When C3GaInN6 (R3c, #161) is calculated with r2SCAN, the cell volume per atom is 12.7 A^3/atom.
When CsAuO (Cmcm) is calculated with PBE+U+D3, the cell volume per atom is 31.0 A^3/atom. As measured, CsAuO (I4/mmm) has a volume of 26.54 Å³/atom (diffraction).
When Si2TaTi (Pm, #6) (at a pressure of 5 GPa) is calculated with PET-MAD-S 1.6 (machine-learned potential), the cell volume per atom is 14.8 A^3/atom.
We ran r²SCAN+D3(BJ) on ordered MoSe1.75Te0.25 (Cm, #8) (uniaxial strain ε = -1% along [001]) and found that its cell volume per atom is 21.0 A^3/atom.